Simulation summary

NaCl-type HgPo / r²SCAN+rVV10 / volume per atom 29.8 Å³ per atom; vs experiment: volume = 30.52 Å³/atom (diffraction)
BaRh3Ga2 (space group P6/mmm) / r2SCAN meta-GGA / volume per atom 18.3 Å³ per atom
Ga2Cr3O12 (space group R-3) / r2SCAN meta-GGA / volume per atom 14.4 Å³ per atom
TiZnCu2Te4 (space group P3_1) / r2SCAN meta-GGA / volume per atom 27.3 Å³ per atom
TiSb2O5 (space group P2_1/m) / HSE06 hybrid DFT / volume per atom 19.9 Å³ per atom
Cu2CdSiS4 (space group Pmc21) / HSE06 hybrid DFT / volume per atom 19.5 Å³ per atom; vs experiment: Cu2CdSiS4 (Pmn21): volume = 19.24 Å³/atom (diffraction)
MoNOF7 (space group P1) / r²SCAN+rVV10 / volume per atom 12.2 Å³ per atom
In4CuSe6 (space group P1) / r2SCAN meta-GGA / volume per atom 28.9 Å³ per atom
SnTiHfPbO6 (space group R3m) / r2SCAN meta-GGA / volume per atom 13.5 Å³ per atom
Mo2Rb3N5 (space group R-3c) / HSE06 hybrid DFT / volume per atom 20.4 Å³ per atom
FeMn3Te4 (space group P-3m1) / r2SCAN meta-GGA / volume per atom 23.8 Å³ per atom
Al2CO (space group I-42d) / r2SCAN meta-GGA / volume per atom 11.2 Å³ per atom